1. 3R-AgAlO2: DFT-r2SCAN ρ 6.30 g/cc, energy relative to competing phases -59 meV atom⁻¹, cohesive energy per atom 5.21 eV/atom
2. Ba3Mg4Ag2 in I4/mcm: r2SCAN+rVV10 E_form 0.0 eV/atom
3. MgNb2O6 in Pbcn: DFT-r2SCAN E_form -3.0 eV/atom; vs measured: formation enthalpy -2576 kJ/mol (powder, DSC heat of reaction of MgO with Nb2O5)
4. Li2Ni4O5 in P63mc: r2SCAN+U+rVV10 calculated energy gap 3.6 eV